First-principles data

Crystal; Symmetry; Theory; Result; measured
Ba3MoO6; R-3; r²SCAN; "crystal density 5.45 g cm⁻³; energy relative to competing phases 60 meV/atom; cohesive energy 5.63 eV atom⁻¹"; -
RbScO2; R-3m; HSE06; volume per atom 14.6 Å^3/atom; RbScO2 (P63/mmc): volume = 14.63 Å³/atom (diffraction)